1. BaCaZrNbO6 in Cm, 1 + 1 superlattice: DFT-r2SCAN average distance between Nb and its 6 nearest neighbours 2.043 Å, average distance between Zr and its 6 nearest neighbours 2.074 Å
2. ordered Sn₀.₅Ge₀.₅P₀.₅As₀.₅ in Cm: PET-OMat-S (machine-learned potential) cell volume per atom 22.0 A^3/atom
3. BaNi₂AsP in Cmmm, 1/1 SL: DFT-PBE formation enthalpy -0.73 eV atom⁻¹
4. ordered In₀.₅Ga₀.₅P₀.₅As₀.₅ in Pmm2, 1/1 SL: PBEsol+D3(BJ) electron effective mass 0.04 m0
5. WTe₂, nanosheet, two monolayers stacked with a 180° twist, tellurium over hollow sites: rev-vdW-DF2 ionisation energy 4.92 eV
6. BiSb in P21/m, 2 + 2 superlattice: PET-MAD-S 1.6 (machine-learned potential) cell volume per atom 34.3 A^3/atom
7. Bi₂SSe₂, nanosheet, parallel-stacked bilayer, Se on top of S: PBE+D3(BJ) EA 5.05 eV
8. CrFeC₂ in P-6m2: PET-OMat-S (machine-learned potential) elastic Debye temperature θ_D 618.4 K
9. TiCrCoNiSb₂ in R3m, 2/2 SL: DFT-PBEsol formation enthalpy -0.32 eV atom⁻¹
10. HfSTe, nanosheet, two monolayers stacked with a 180° twist, sulfur above tellurium: optB86b-vdW calculated bandgap energy 0.00 eV
11. Ag2PdSn in Pmn21: DFT (LDA) DOS within ~0.4 eV of E_F 0.353 states/eV per atom
12. Ag₄CoCuSn₂ in Pm, 1/1 SL: DFT-PBEsol cell volume per atom 16.6 A^3/atom
13. PtRuNi₂Si₄ in Pm: DFT-r2SCAN DOS within ~0.4 eV of E_F 0.294 states/eV per atom
14. PbCl₂ in P4₂/mnm: PET-OMAD-S (machine-learned potential) cell volume per atom 32.8 A^3/atom [measured: PbCl2 (Pnma): volume = 25.91 Å³/atom (diffraction)]
15. Nb4AlGaC2 in P-6m2, 1 + 1 superlattice: PET-OMat-S (machine-learned potential) formation enthalpy -0.54 eV atom⁻¹
16. Fe2Co4MnNi in P4/mmm, 1 + 1 superlattice: DFT-PBEsol (remark: doubtful) formation enthalpy -0.01 eV atom⁻¹
17. TaNbC2 in P321: DFT-PBEsol calculated bandgap energy 0.00 eV
18. ordered Si₀.₅Ge₀.₅S₂ in Pccm, 1/1 SL: DFT (LDA) directionally averaged hole effective mass (harmonic mean) 1.393 m0
19. ordered CsCdBr₁.₅Cl₁.₅ in R-3m, 2/2 SL: PET-MAD-S 1.6 (machine-learned potential) cell volume per atom 31.4 A^3/atom
20. CrPCl, sheet, two layers, turned 180°, P over Cr: rev-vdW-DF2 lattice parameter a 3.465 Å, mean nearest-neighbour distance 2.353 Å, geometric thickness (center to center of the outermost atoms) 8.229 Å, center-to-center interlayer distance 5.617 Å
21. ScNbO₄ in Cmmm: SevenNet-l3i5+D3(BJ) (machine-learned potential) cell volume per atom 12.1 A^3/atom
22. HfSiO₄ in Cmmm: DFT-PBEsol cell volume per atom 10.1 A^3/atom [measured: HfSiO4 (I41/amd): volume = 10.73 Å³/atom (diffraction)]
23. InTe, nanosheet: PBE+D3(BJ) lattice parameter a 4.296 Å, mean nearest-neighbour distance 2.816 Å, geometric thickness (center to center of the outermost atoms) 5.594 Å
24. TaS2, sheet, two layers, parallel, S over a hollow: DFT (LDA) vacuum work function 6.20 eV